Computed values

Within r²SCAN+rVV10, CsCl-type AgCd is found to have a volume of 18.3 Å³/atom. As measured, it has a volume of 18.46 Å³/atom (diffraction).

Within r²SCAN+rVV10, hexagonal TeZn (No. 186) is found to have a volume of 28.2 Å³/atom. In the lab, it shows a volume of 27.59 Å³/atom (diffraction).